Computed values

At the DFT-r2SCAN level, tetragonal Pb4S2SeTe in P4mm shows a mean atomic volume of 30.0 Å³ per atom.
At the MS1 level, tetragonal PdPtFeTa in I-4m2 shows a mean atomic volume of 14.5 Å³ per atom.
At the r²SCAN+rVV10+SOC level, monoclinic InNaRb2Br4 in P2/m shows a mean atomic volume of 35.3 Å³ per atom.
At the DFT-PBEsol level, MnCo2Ge in Fm-3m (at 7.5 GPa) shows a mean atomic volume of 10.9 Å³ per atom.
At the HISS level, AgCuGa2Te3S in Cm (+1.5% biaxial strain in the (001) plane) shows a mean atomic volume of 26.6 Å³ per atom.
At the r²SCAN+SOC level, tetragonal Pt2BaAs in I-42d (ε_[110] = -3%, uniaxial) shows a mean atomic volume of 27.4 Å³ per atom.
According to MACE-MPA-0 (machine-learned potential), NiAs-type SnIr ((11-20) in-plane biaxial strain of +0.5%) has a mean atomic volume of 20.0 Å³ per atom. Experiment gives unstrained SnIr (P63/mmc) a volume of 19.05 Å³/atom (diffraction).
According to MACE-MPA-0 (machine-learned potential), Sr3ZnO4 in Cmmm has a mean atomic volume of 16.1 Å³ per atom.
At the DFT-PBEsol level, monoclinic KSbS in P21/m shows a mean atomic volume of 34.4 Å³ per atom.
At the DFT-PBEsol level, stannite HgCu2GeTe4 in I-42m shows a mean atomic volume of 28.0 Å³ per atom.
According to DFT-r2SCAN, orthorhombic lutetium orthovanadate in Cmcm has a mean atomic volume of 14.3 Å³ per atom. Measurements on LuVO4 (I41/amd) find a volume of 12.80 Å³/atom (298 K, diffraction).
At the DFT-r2SCAN level, monoclinic MgHgCd2SSe3 in Pm shows a mean atomic volume of 27.4 Å³ per atom.
At the MACE-MPA-0 (machine-learned potential) level, hexagonal Zn3Au2IrZr3 in P-62m shows a mean atomic volume of 17.9 Å³ per atom.
At the TM level, tetragonal AuTa in P4/nmm shows a mean atomic volume of 17.3 Å³ per atom.
According to DFT-PBEsol, SiO2 in C2 (-0.75% uniaxial strain along [100]) has a mean atomic volume of 17.1 Å³ per atom. As measured, unstrained SiO2 (P3121) has a volume of 12.58 Å³/atom (diffraction).
According to BLYP, BaY in P-6m2 has a mean atomic volume of 42.9 Å³ per atom.
According to DFT-r2SCAN, Sn2Y2Cu2As3P in Cm has a mean atomic volume of 22.7 Å³ per atom.
At the DFT-PBEsol level, Na5H4Cl in Immm shows a mean atomic volume of 16.0 Å³ per atom.
According to AM05, tetragonal Ru2ScSrGe2 in P4mm has a mean atomic volume of 20.7 Å³ per atom.
According to DFT-PBEsol, tetragonal AgAuMg6 in I4/mmm has a mean atomic volume of 19.7 Å³ per atom.
According to r²SCAN+D3(BJ)-ATM, monoclinic W2TaCN2 in Cm has a mean atomic volume of 10.4 Å³ per atom.
According to OFR2, trigonal ScKS2 in P-3m1 has a mean atomic volume of 22.6 Å³ per atom. When ScKS2 (R-3m) is measured, the volume is 22.76 Å³/atom (292 K, diffraction).
At the DFT-HSE06 level, rock-salt zirconium nitride in Fm-3m (ε_[001] = +2.4%, uniaxial) shows a mean atomic volume of 12.1 Å³ per atom. Experimentally, unstrained ZrN (Fm-3m) has a volume of 11.99 Å³/atom (diffraction).
According to DFT-PBEsol, rhombohedral CdPbAg2Cl6 in R3 has a mean atomic volume of 25.0 Å³ per atom.
According to PET-OMat-S (machine-learned potential), cubic SnPd2Li in Fm-3m has a mean atomic volume of 16.0 Å³ per atom. In the lab, SnPd2Li (Fm-3m) shows a volume of 15.36 Å³/atom (diffraction).
At the PET-OMat-S (machine-learned potential) level, half-Heusler HfPtGe in F-43m (at 10 GPa) shows a mean atomic volume of 18.5 Å³ per atom.
At the PET-OMat-S (machine-learned potential) level, monoclinic TaBiBa2O6 (ε_[001] = +1%, uniaxial) shows a mean atomic volume of 16.3 Å³ per atom.
According to DFT (LDA), hexagonal Al5C3N in P63mc ((0001) in-plane biaxial strain of +2%) has a mean atomic volume of 11.5 Å³ per atom. As measured, unstrained Al5C3N (P63mc) has a volume of 11.22 Å³/atom (diffraction).
According to rVV10, NbTe2Br2 in P-1 (+1.5% biaxial strain in the (001) plane) has a mean atomic volume of 30.6 Å³ per atom.
At the DFT-PBEsol level, SrCaAgSb in F-43m shows a mean atomic volume of 27.9 Å³ per atom.
At the SOGGA level, tetragonal In2Au2Ba in I4/mmm shows a mean atomic volume of 25.0 Å³ per atom. In experiments on In2Au2Ba (Pnma), the volume is 25.51 Å³/atom (293 K, diffraction).
At the SCAN+rVV10 level, tetragonal aluminum phosphide in P42/mnm shows a mean atomic volume of 21.3 Å³ per atom.